When ordered Sn0.25Ge0.25Si0.5O2 (space group Immm) is calculated with rSCAN, the theoretical Eg (direct) is 3.297 eV.

We ran GGA-PBE on HfO6SiZn2 (space group R3) and found that its theoretical Eg (direct) is 3.275 eV.

When PtSiZr (space group F-43m) (ε_biax = -1.5% in the (001) plane) is calculated with HSE03, the theoretical Eg (direct) is 2.244 eV.

We ran GW (G₀W₀@PBE) on NaSnN (space group P63mc) (-1% uniaxial strain along [0001]) and found that its theoretical Eg (direct) is 1.865 eV.

When BaO (NaCl type, Fm-3m) at ambient pressure is measured, the smallest direct gap is 3.98 eV (single crystal, 2 K, direct gap at X point). When B1 BaO (at p = 4 GPa) is calculated with GW (G₀W₀@PBE), the theoretical Eg (direct) is 3.118 eV.

When InLiO2 (space group P4/nmm) (ε_biax = -1.5% in the (001) plane) is calculated with HSE06@PBE, the theoretical Eg (direct) is 2.616 eV.

We ran HSE06+D3(BJ) on Al2As6Ga3In (space group P3m1) and found that its theoretical Eg (direct) is 1.109 eV.

When CdS (F-43m) is measured, the band gap is 2.5 eV (cubic, direct). We ran GW (G₀W₀@PBEsol) on zinc-blende CdS (space group F-43m) and found that its theoretical Eg (direct) is 1.823 eV.

We ran HSE06@PBE on Br4Zr (space group P2/c) and found that its theoretical Eg (direct) is 4.209 eV.

In experiments on SnS2 (CdI2 type (C6), P-3m1), the smallest direct gap is 2.88 eV (direct transition, optical absorption). We ran HSE on SnS2 (space group I-42d) and found that its theoretical Eg (direct) is 3.015 eV.

When Al3As2Ga3P4 (space group Pmm2) (+2% axial strain along [010] at fixed cross-section) is calculated with GGA-PBEsol, the theoretical Eg (direct) is 1.209 eV.

Measurements on O2Si (P42/mnm) at ambient pressure find an optical gap of 8.75 eV (single crystal, 290 K, optical absorption threshold). We ran GW (G₀W₀@PBE) on α-quartz O2Si (at p = 3 GPa) and found that its theoretical Eg (direct) is 9.322 eV.